Calculations on LuAu3Te3 in R-3c, #167 with r2SCAN+rVV10 yield a mean atomic volume of 26.8 Å³ per atom.

In the lab, FeVO4 (P-1) shows an ordered moment of 4.51 μB (for Fe, the largest of three sites, along the ellipse's major axis, at 2 K, by neutron diffraction). Calculations on FeVO4 in C2221 with r2SCAN+U yield a highest magnetic moment on any atom of 3.78 Bohr magnetons, a volume magnetization μ_0M of 0.00 T and a ferromagnetic stabilization energy relative to the lowest competing magnetic order of -20 meV per magnetic atom.

Calculations on NaTlSn2 in I4/mmm, #139 with the RPA on formation and cohesion (on PBEsol's orbitals) yield a RPA cohesive energy of 2.43 eV atom⁻¹.

Calculations on Li3WO3F3 in P21/m, #11 with r2SCAN+rVV10 yield a net magnetic moment μ of 0.00 μB per atom.

With r2SCAN+D4, we obtain for chlorotrifluorosilane (SiClF3) in Cmc21, #36 an E_form of -2.91 eV atom⁻¹.

In experiments on YSn3 (Pm-3m), the formation enthalpy is -209.2 kJ/mol (calorimetry). Calculations on cubic YSn3 with PBE yield an E_form of -0.43 eV atom⁻¹.

With PBEsol+DMFT at 600 K, paramagnetic, we obtain for Sr2TiMoO6 in Fm-3m (double counting: following, kelvin: 600) a DMFT spectral gap in the paramagnetic state of 0.0 eV, a mass enhancement m*/m from DFT+DMFT of 2.9, a DMFT Sommerfeld coefficient per mole of formula units of 35.8 mJ/(mol K²), a max. long-lived local moment m_z (DMFT, PM phase) of 1.4 Bohr magnetons and a largest DMFT instantaneous local moment m_inst along the spin quantisation axis of 2.03 Bohr magnetons.

Calculations on Sc2AlSi in Fm-3m, #225 with PBE yield an E_form of -0.40 eV atom⁻¹.